Computed values

CeBiThF4 [P63mc] by r2SCAN+U → formation energy -3.51 eV/atom
LiBe$_{3}$CrS$_{5}$ [#156] by DFT (PBE) → volume 15.0 Å³/atom
K2CoMn2S4 [C222] by r2SCAN+rVV10 → density 3.12 g/cm³, cohesive energy 4.02 eV/atom
La5Bi3 [P63/mcm] by DFT (PBE) → density 7.92 g/cm³, energy above competing phases -8 meV/atom, cohesive energy 4.43 eV/atom, states at Fermi level 1.19 per eV per atom
EuAu6Si3 [C2/m] by r2SCAN meta-GGA → density 11.92 g/cm³, energy above competing phases 18 meV/atom, cohesive energy 3.97 eV/atom, states at Fermi level 0.34 per eV per atom
Cs$_{2}$AgCoCl$_{6}$ [#225] by r2SCAN meta-GGA → density 4.12 g/cm³, cohesive energy 3.11 eV/atom, states at Fermi level 0.221 per eV per atom
Li$_{3}$AuO$_{3}$ [#136] by HSEsol → theoretical least direct gap 3.99 eV, theoretical band gap with spin-orbit coupling 3.82 eV, density 6.13 g/cm³, energy above competing phases -21 meV/atom [experiment: density = 5.93 g/cm³ (powder, from unit cell)]
Sr2PN3 [Cmce] by HSE06 hybrid DFT → formation energy -1.05 eV/atom
MgOsSi [Pnma] by r2SCAN meta-GGA → magnetic moment 0.00 μB/atom
YNI [#12] by r2SCAN+rVV10 → volume 23.5 Å³/atom
TlTaF$_{6}$ [#148] by HSE06 hybrid DFT → theoretical band gap 6.27 eV
ZnMnGe$_{2}$N$_{4}$ [#4] by r2SCAN meta-GGA → density 5.74 g/cm³, energy above competing phases 13 meV/atom, cohesive energy 4.31 eV/atom
Hf4Os5P3 [Amm2] by r2SCAN meta-GGA → volume 16.0 Å³/atom
La$_{2}$CCl [#166] by DFT (PBE) → volume 23.8 Å³/atom [experiment: volume = 23.54 Å³/atom (diffraction)]
BaGa$_{2}$As$_{2}$O$_{7}$ [#155] by HSE06 hybrid DFT → theoretical least direct gap 5.55 eV
LiGaGe [#186] by DFT (PBE) → density 4.66 g/cm³, energy above competing phases 9 meV/atom, cohesive energy 2.93 eV/atom, states at Fermi level 0.08 per eV per atom [experiment: density = 4.84 g/cm³ (hexagonal, from lattice constants)]